Formula & Space group & System & Theory & Result & observed \\
\hline
SiSSe & P21/c & +2% uniaxial strain along [001] & HSE06+D3 & theoretical lowest direct bandgap 3.914 eV; median optical transition energy E_med 7.780 eV; E_strain 1.413 meV atom⁻¹; uniaxial normal stress (compression negative) 0.905 GPa & - \\
SrZnO2 & R-3m & - & TASK & theoretical energy band gap 3.8 eV & SrZnO2 (Pnma): band gap = 3.95 eV (nanostructure, optical absorption edge) \\